First-principles data

LDA predicts that WVAs2Cl2 (P-6m2) has a D(E) averaged from about 0.2 eV below to about 0.2 eV above E<sub>F</sub> of 0.617 states/eV per atom.
SevenNet-l3i5 (machine-learned potential) predicts that the hafnium zirconium nitride Hf<sub>3</sub>ZrN<sub>2</sub> (#71) has a volume per atom of 15.8 Å^3/atom.
r²SCAN predicts that the lithium bismuth zirconium oxide LiBiZr<sub>2</sub>O<sub>6</sub> (#123) has a volume per atom of 13.8 Å^3/atom.
r²SCAN gives alpha-W2C (P-3m1) (+0.8% biaxial strain in the (0001) plane) a D(E) averaged from about 0.2 eV below to about 0.2 eV above E<sub>F</sub> of 0.442 states/eV per atom, a ⟨v<sub>F</sub>⟩ of 7.164 10⁵ m/s, an E<sub>strain</sub> of 2.250 meV per atom and an average in-plane stress (tensile positive) of 3.501 GPa.
r²SCAN gives a two-dimensional structure of WSeTe an E<sub>vac</sub> − E<sub>VBM</sub> of 5.02 eV.
PET-MAD-S 1.6 (machine-learned potential) predicts that the barium copper sulfide BaCu<sub>2</sub>S<sub>2</sub> (#139) has a volume per atom of 19.0 Å^3/atom. In experiments on BaCu2S2 (Pnma), the volume is 19.51 Å³/atom (diffraction).
MACE-MPA-0 (machine-learned potential) predicts that the sodium tantalum niobium oxide Na<sub>2</sub>TaNbO<sub>6</sub> (#146) has a C<sub>44</sub> of 47.30 GPa.
PBEsol gives MgLi3 (P63/mmc) a calculated VBM–CBM gap of 0.00 eV.
LDA gives AlNb3 (Fm-3m) a volume per atom of 16.7 Å^3/atom.
PBE gives Hf2TiMoSi4 (Pmmm) (at 12 GPa) a volume per atom of 14.8 Å^3/atom.
r²SCAN predicts that Pb<sub>3</sub>Si<sub>3</sub>Sb<sub>8</sub> (#6) has a D(E) averaged from about 0.4 eV below to about 0.4 eV above E<sub>F</sub> of 0.352 states/eV per atom.
r²SCAN+rVV10 gives ZnCdSSe (#156) a calculated lowest direct band-gap energy E<sub>dir</sub> of 1.239 eV. Measurements on Cd0.5Zn0.5S0.5Se0.5 (wurtzite, P63mc) find a band gap of 2.45 eV (film, 300 K, optical transmission).